First-principles data

## beta-NaS, +1% uniaxial strain along [0001]
CHGNet 0.3.0 (machine-learned potential) results
volume: 23.2 Å³ per atom
lab value: unstrained NaS (R-3m): volume 26.23 Å³/atom (diffraction)

## platinum tantalum silicide (Pt2TaSi) (Pmc2_1)
DFT (PBE) results
volume: 16.0 Å³ per atom

## copper chromium oxide (CuCrO2) (C2/m)
MACE-MPA-0 (machine-learned potential) results
remark: doubtful
volume: 11.6 Å³ per atom
lab value: CuCrO2 (R-3m): volume 10.91 Å³/atom (diffraction)

## PbAg2SbI (P3m1)
rev-vdW-DF2 results
volume: 30.0 Å³ per atom

## CuAsF4 (Cmmm)
CHGNet 0.3.0 (machine-learned potential) results
volume: 14.0 Å³ per atom

## ruthenium nickel silicide (RuNiSi4) (C2/m)
DFT (LDA) results
volume: 13.5 Å³ per atom

## Nb3AsP2 (Cm), Cm order with 42% unlike pairs
DFT (PBEsol) results
volume: 16.1 Å³ per atom

## β-tin Si (I41/amd)
DFT (PBE) results
volume: 15.2 Å³ per atom
lab value: Si (Fd-3m): volume 20.02 Å³/atom (300 K, diffraction)